Calculated properties

FeZnSn8 (C222); PET-OMat-S (machine-learned potential); bulk modulus K: 50 GPa
monoclinic FeNiO2 (C2/m, No. 12); MACE-MPA-0 (machine-learned potential) (remark: doubtful); bulk modulus K: 191 GPa
rhombohedral ZrMoN2 (R-3m, No. 166); MACE-MPA-0 (machine-learned potential); bulk modulus K: 225 GPa
Nb2N3 (P-3m1); PET-OMat-S (machine-learned potential); bulk modulus K: 296 GPa [lab value: Nb2N3 (Pnma): bulk modulus 300 GPa (compression in a diamond anvil cell)]
hexagonal WSTe (P-6m2, No. 187); PBE+D3(BJ); bulk modulus K: 58 GPa
Li3SbTe4 (P-43m); MACE-MPA-0+D3(BJ) (machine-learned potential); bulk modulus K: 4 GPa
orthorhombic SiGe (Pmma, No. 51); GGA-PBE; bulk modulus K: 75 GPa
tetragonal Hf2Si2PBr (P4mm, No. 99); GGA-PBE; bulk modulus K: 80 GPa
trigonal Mo4BCP2 (P-3m1, No. 164); SevenNet-0 (machine-learned potential); bulk modulus K: 280 GPa
ScAlO3 (R3c); GGA-PBEsol; bulk modulus K: 190 GPa [lab value: ScAlO3 (Pnma): bulk modulus 218 GPa (isothermal equation of state from diffraction to 5.2 GPa)]
La2RuTiO6 (R-3); PET-OMat-S (machine-learned potential); bulk modulus K: 179 GPa
tetragonal B2PAs (P-4m2, No. 115); GFN1-xTB (tight binding); bulk modulus K: 157 GPa